First-principles data

revPBE gives orthorhombic bismuth trisulfide (remark: it relaxed far from the starting structure) a static k value of 35.0. Experimentally, it has a static permittivity of 100 (single crystal).
BEEF-vdW predicts that C15 Mo$_{2}$Zr has an elastic modulus C$_{33}$ of 255 GPa, an elastic modulus C$_{44}$ of 64.6 GPa and an elastic modulus C$_{66}$ of 64.6 GPa.
HSE06+D3 gives cerussite (lead carbonate) [Pnma, No. 62] (remark: D3 may have made this false) a formation energy of -1.42 eV per atom. Measurements on PbCO3 (Pnma) find a formation enthalpy of -169.5 kcal/mol, or -1.47 eV/atom.
HSE06+D3 gives Be$_{3}$Al$_{2}$Si$_{6}$O$_{18}$ beryl an average volume per atom of 11.5 Å³ per atom. In experiments on it, the volume is 11.63 Å³/atom (diffraction).
r²SCAN gives body-centered tetragonal indium a cohesive energy of 2.40 eV per atom. Measurements on it find a cohesive energy of 2.52 eV per atom (tetragonal).
r2SCAN+D4 gives Cd2SnO4 [Pbam] a cell parameter a of 5.576 Å, a b-axis lattice constant of 9.895 Å and a lattice parameter c of 3.192 Å. Experimentally, it has a = 5.546, b = 9.888, c = 3.193 Å (diffraction, on the paper's own axes).
revPBE+D3 gives monoclinic manganese tetraboride (MnB$_{4}$) [P2$_{1}$/c, No. 14] an isotropic shear modulus of 257 GPa, an aggregate Young's modulus of 597 GPa, an orientation-averaged Poisson's ratio of 0.160, an elastic modulus C$_{11}$ of 562 GPa, an elastic modulus C$_{12}$ of 92.2 GPa and an elastic modulus C$_{13}$ of 110 GPa.
PBE+U predicts that M-type hexaferrite strontium ferrite has a formation energy of -1.75 eV per atom.
r2SCAN+rVV10 gives tetragonal AgTlTe$_{2}$ [I$\bar{4}$m2, No. 119] a cell parameter a of 3.516 Å and a lattice parameter c of 18.803 Å. Experimentally, AgTlTe2 (I-4m2) has a = 3.92, c = 15.22 Å (298 K).
PBE0 predicts that rock-salt titanium mononitride (remark: the same as without the splitting, since it is a metal in PBE0) has a highest phonon frequency as q → 0 including the nonanalytic term of 549 cm⁻¹.
r2SCAN+D4 predicts that zinc-blende gallium antimonide [F$\bar{4}$3m, No. 216] has a bulk modulus K of 56 GPa. In experiments on it, the bulk modulus is 57 GPa.
LC-ωPBE predicts that Li2WO3(TeO3) [P21/c] (on the r2SCAN structure) has a computed minimum direct energy gap of 10.20 eV.